Within PBEsol, In1 O6 Sb1 Sr2 [P4/mmm, No. 123] is found to have a bulk modulus B<sub>0</sub> of 143 GPa. Within MACE-MPA-0 (machine-learned potential), Mg4Zn3O7 [R-3m] is found to have a bulk modulus B<sub>0</sub> of 160 GPa. Within PBEsol, zinc-blende ZnS [F-43m] is found to have a bulk modulus B<sub>0</sub> of 79 GPa. As measured, it has a bulk modulus of 77.6 GPa (zincblende). bcc Li (started as bcc) was studied in PW91, where its bulk modulus B<sub>0</sub> equals 14 GPa. When it is measured, the bulk modulus is 11.6 GPa (isothermal). Within r2SCAN+rVV10, Al (started as fcc) is found to have a bulk modulus B<sub>0</sub> of 94 GPa. In the lab, it shows a bulk modulus of 75 GPa (adiabatic). Cu2 Ga1 In1 O4 [P-3m1, No. 164] was studied in MACE-MPA-0 (machine-learned potential), where its bulk modulus B<sub>0</sub> equals 129 GPa. Si6 Ta2 V1 [C222, No. 21] was studied in MACE-MPA-0 (machine-learned potential), where its bulk modulus B<sub>0</sub> equals 227 GPa. Within PET-MAD-S 1.6 (machine-learned potential), Mo1 N4 Ti2 Zr1 [R3m, No. 160] is found to have a bulk modulus B<sub>0</sub> of 245 GPa. Within SevenNet-0 (machine-learned potential), As2 Nb1 P2 Ta1 [Cm, No. 8] is found to have a bulk modulus B<sub>0</sub> of 142 GPa. B2 YZn was studied in CHGNet 0.3.0 (machine-learned potential), where its bulk modulus B<sub>0</sub> equals 54 GPa. In experiments on it, the bulk modulus is 64.2 GPa (single crystal, from single-crystal elastic constants). Within SevenNet-l3i5 (machine-learned potential), Co2 Ni1 Ru1 Si8 [P4/mmm, No. 123] is found to have a bulk modulus B<sub>0</sub> of 172 GPa. Within PBE, C1 Si2 Sn1 [Pmm2, No. 25] is found to have a bulk modulus B<sub>0</sub> of 95 GPa.